DFT results

1. La3VO6 [Cmc21]: r2SCAN+U bulk modulus 120 GPa
2. Li4Ta2O7 [P-1]: DFT-HSE06 computed least direct gap 5.59 eV, computed band gap with spin-orbit coupling 5.57 eV
3. P2-NaCoO$_{2}$ [P6$_{3}$/mmc, hexagonal], temperature: 300, grain: 20: r2SCAN+U lattice thermal conductivity along c at 300 K by the Boltzmann equation in r2SCAN+U 12.48 W/(m K) [measured: NaCoO2 (R-3m): thermal conductivity = 37 W/(m K) (in the basal plane, 300 K)]
4. KBeAs [P6$_{3}$/mmc, hexagonal]: DFT-HSE06 computed band gap 1.7 eV
5. Sr4TiTa3O12 [Im-3m], (211) surface: DFT-r2SCAN surface energy 1.4 J/m²
6. Pd$_{2}$Ag$_{11}$Zn$_{7}$ [P4/mmm, tetragonal]: phonons alone in r2SCAN, at 300 K mean free path of electrons at 300 K in r2SCAN 13.9 nm
7. Tm$_{4}$S$_{3}$ [Pm$\bar{3}$m, cubic]: DFT-r2SCAN logarithmic mean energy of the phonons that couple in r2SCAN 8.7 meV, London penetration depth without defects in r2SCAN 55 nm, coherence length without defects in r2SCAN 481 nm, spread of the superconducting gap over the Fermi surface in r2SCAN 36 %, product of λ and the phonons' mean square energy in r2SCAN 144 meV²
8. ZnTi$_{2}$N$_{3}$ [R3m, rhombohedral]: DFT-r2SCAN density 5.51 g/cm³, energy above competing phases 62 meV/atom, cohesive energy 5.50 eV/atom, states at Fermi level 0.31 per eV per atom